- Mg5 S4 Sn1 Te2 (No. 156): MACE-MPA-0+D3(BJ) (machine-learned potential) mean atomic volume 27.8 Å^3/atom
- Ir1 Mo1 Ni1 (No. 11): MACE-MPA-0 (machine-learned potential) mean atomic volume 13.6 Å^3/atom
- Co8 Ta2 Ti1 W1 (No. 115), pressurized to 6 GPa: EAM (force field) mean atomic volume 12.6 Å^3/atom
- ordered Ta0.625Nb0.375 (No. 123): SOGGA mean atomic volume 17.5 Å^3/atom
- NaErO2 (I41/amd): GGA-PBEsol mean atomic volume 13.1 Å^3/atom; vs measured: NaErO2 (C2/c): volume = 13.45 Å³/atom (diffraction)
- Co1 Fe1 Mn1 (No. 62), uniaxial [010] strain of +2%: HSE mean atomic volume 9.9 Å^3/atom
- Al1 N2 Nb3 (No. 194), -2% equibiaxial strain in (0001): r2SCAN+SOC mean atomic volume 13.0 Å^3/atom
- magnesium thioindate (No. 186), uniaxial [1-100] strain of +0.5%: SevenNet-l3i5+D3(BJ) (machine-learned potential) mean atomic volume 23.4 Å^3/atom; vs measured: unstrained MgIn2S4 (Fd-3m): volume = 21.80 Å³/atom (diffraction)